Computed values

Q: What does HSE06 give for NiTa₂O₆ (nickel tantalate) (P1̄, triclinic)?
A: The highest spin magnetic moment among all atomic sites is 1.693 μ_B.
Experiment gives NiTa2O6 (P42/mnm) an ordered moment of 1.93 μB (for Ni, at 2 K, by neutron diffraction, on a powder).

Task: estimate the PBEsol result for Al₂MnVB₂ (Amm2, orthorhombic) (+1% biaxial strain in the (001) plane).
Answer: atomic volume 10.4 A^3/atom

Q: What does PBE give for SnAl₂Ga₂O₈ (C2/m, monoclinic) (+3% uniaxial strain along [001], other dimensions held)?
A: The effective mass of electrons is 0.30 m_0.

Task: estimate the PBE result for Pb₂Pd (I4/mcm, tetragonal) (-3% uniaxial strain along [001]).
Answer: DOS within ~0.2 eV of E_F 0.520 states/eV per atom, strain energy 5.370 meV/atom and uniaxial stress (tension positive) -2.466 GPa